Task: estimate the LDA result for 1T-TiSSe (space group P3m1).
Answer: volume 19.0 Å³ per atom

Q: What does PBEsol give for PbSiC2 (space group #115)?
A: The volume is 13.7 Å³ per atom.

Task: estimate the PBE result for GaSc2InN4 (space group #1).
Answer: volume 14.2 Å³ per atom

Q: What does LDA give for FeNiSn2 (space group P6/mmm)?
A: The volume is 16.5 Å³ per atom.

Task: estimate the r²SCAN result for Pt4GeSi3 (space group Pm).
Answer: volume 15.4 Å³ per atom

Task: estimate the PBEsol result for SiC (space group P-6m2).
Answer: volume 10.9 Å³ per atom
In the lab, SiC (R3m) shows a volume of 10.36 Å³/atom (diffraction).

Q: What does PBE give for SnGe2SiO8 (space group P2)?
A: The volume is 9.8 Å³ per atom.

Q: What does PET-MAD-S 1.6 (machine-learned potential) give for Zr4Ti2NbMoSi8 (space group #8)?
A: The volume is 16.1 Å³ per atom.

Task: estimate the r²SCAN+D3(BJ) result for Ga2Al4As2PSb3 (space group #6).
Answer: volume 25.2 Å³ per atom

Q: What does r²SCAN give for GaTaO4 (space group I-4m2)?
A: The volume is 12.1 Å³ per atom.

Task: estimate the PET-OMat-S (machine-learned potential) result for AlBN2 (space group #26).
Answer: volume 8.2 Å³ per atom

Task: estimate the PET-MAD-S 1.6 (machine-learned potential) result for Pb4SnSeTe4 (space group #44).
Answer: volume 33.6 Å³ per atom

Task: estimate the PBEsol result for AlB2-type HfB2 (space group #191).
Answer: volume 9.7 Å³ per atom
As measured, it has a volume of 9.90 Å³/atom (diffraction).

Q: What does PBEsol give for Al2B4P5N (space group #21)?
A: The volume is 12.9 Å³ per atom.

Q: What does CHGNet 0.3.0 (machine-learned potential) give for GaAlP2 (space group P3m1)?
A: The volume is 20.9 Å³ per atom.

Q: What does PBEsol give for Rb2TeSe4 (space group #12)?
A: The volume is 31.3 Å³ per atom.

Q: What does PBE+D3(BJ) give for Sb2SeSI2 (space group #26)?
A: The volume is 29.8 Å³ per atom.

Task: estimate the PBEsol result for GaVC2 (space group #156).
Answer: volume 11.8 Å³ per atom

Q: What does PBE give for NaNO2 (space group #44)?
A: The volume is 14.0 Å³ per atom.
When NaNO2 (Imm2) is measured, the volume is 13.00 Å³/atom (30 K, diffraction).

Task: estimate the PBE result for Pb2SSe (space group #166).
Answer: volume 28.4 Å³ per atom

Q: What does SevenNet-l3i5 (machine-learned potential) give for PdTe2 (space group #12)?
A: The volume is 25.3 Å³ per atom.
Measurements on PdTe2 (P-3m1) find a volume of 23.90 Å³/atom (113 K, diffraction).

Q: What does SevenNet-0 (machine-learned potential) give for NbPSe (space group #71)?
A: The volume is 18.2 Å³ per atom.
In experiments on it, the volume is 17.15 Å³/atom (diffraction).

Task: estimate the CHGNet 0.3.0 (machine-learned potential) result for Ti (space group Fm-3m).
Answer: volume 17.4 Å³ per atom
In the lab, Ti (P63/mmc) shows a volume of 17.66 Å³/atom (diffraction).

Q: What does PBEsol give for Cd2HgSeTe2 (space group #156)?
A: The volume is 32.4 Å³ per atom.